CaO (quicklime) (P63/mmc), +0.75% equibiaxial strain in (0001) by HSE06 -> calculated band-gap energy 4.78 eV [measured: unstrained CaO (rocksalt, Fm-3m): band gap = 6.9 eV]
LaYO4 (P1), +4.5% equibiaxial strain in (010) by HSE06 -> calculated band-gap energy 4.35 eV
Pb2O3 (lead sesquioxide) (P21/c), ε_[100] = +3%, uniaxial by PBEsol -> calculated band-gap energy 1.08 eV
ordered TiS0.5Se0.5Te (R3m) by HISS -> calculated band-gap energy 1.05 eV
NiSi2 (nickel disilicide) (Fm-3m) by HSE06 -> calculated band-gap energy 0.00 eV
BeZnGe2N4 (I-4), pressure: 3 GPa by HISS+SOC -> calculated band-gap energy 4.82 eV
SrSnV2O8 (P-3m1) by HSE06 -> calculated band-gap energy 4.83 eV
kesterite CuAgZnSnS4 by MS1 -> calculated band-gap energy 0.41 eV [measured: CuAgZnSnS4 (I-4): band gap = 1.57 eV (film, reflectance)]
BaB2GeO6 (R-3), ε_[0001] = +1.5%, uniaxial by HSE06 -> calculated band-gap energy 6.16 eV
stannite Ag2ZnSiS4 by B3PW91 -> calculated band-gap energy 2.68 eV [measured: Ag2ZnSiS4 (Pc): optical gap = 3.28 eV]
Pb3Si (Pmma) by BLYP -> calculated band-gap energy 0.00 eV
Cs2LiInF6 (P-3m1), +0.75% shear, axes [11-20] and [0001] by DD-r2SCANH -> calculated band-gap energy 11.22 eV
niobium gallium carbide MAX phase, -1.5% equibiaxial strain in (0001) by HSE06 -> calculated band-gap energy 0.00 eV
Sb2S2Se (R-3m), at 3 GPa by optPBE-vdW -> calculated band-gap energy 0.23 eV [measured: Sb2S2Se (alloy, Pnma): band gap = 1.42 eV (film, optical transmission)]
HfSiC2 (Cm), on the lattice of TiSiC2 by r2SCAN (remark: doubtful: a control may not isolate what it is meant to, or may not be quite as described) -> calculated band-gap energy 0.83 eV
InAl3Sb4 (R3m) by HSE06 -> calculated band-gap energy 1.42 eV
Si5C (P-6m2), -2% uniaxial strain along [1-100] by HSEsol -> calculated band-gap energy 0.00 eV
B33 NiTi (Cmcm) by LDA -> calculated band-gap energy 0.00 eV [measured: NiTi (phase not stated): band gap = 0 eV (metallic, no gap)]
BeZn3S4 (P3m1) by HSE06 -> calculated band-gap energy 3.86 eV
HfZr2SeS5 (Cm) by evGW0@PBEsol -> calculated band-gap energy 1.74 eV
ordered SrInAlTe2.5Se1.5 (P1) by DD-r2SCANH -> calculated band-gap energy 2.11 eV
Mg2ZnO3 (I4/mmm), ε_[001] = -1.6%, uniaxial by GLLB-SC -> calculated band-gap energy 4.72 eV
Ba6MgZnO8 (R32) by r2SCAN -> calculated band-gap energy 2.54 eV
wurtzite cadmium selenide by HSE06 -> calculated band-gap energy 1.56 eV [measured: band gap = 1.7 eV (300 K)]
BaSr2Pb3S6 (C2/m) by r2SCAN -> calculated band-gap energy 2.15 eV
Zn2Si2P3As (C2) by HSE06 -> calculated band-gap energy 1.92 eV
WCo (Pmma) by rVV10 -> calculated band-gap energy 0.00 eV
TiNiGe (P-6m2), in the TiIrGe lattice by PBEsol -> calculated band-gap energy 0.00 eV
HfZr2S2Se2Te2 (Cm), (001) biaxial strain, ε∥ = +2.4%, ε⊥ = 0 by HISS (remark: doubtful) -> calculated band-gap energy 0.40 eV
CaPdGa2Pb (I4mm) by HSE06 -> calculated band-gap energy 0.00 eV
Ca6PtAg (Amm2), ε_[010] = +2.25%, uniaxial by TM -> calculated band-gap energy 0.00 eV
Al7P6Sb (R3m) by HSE06 -> calculated band-gap energy 0.42 eV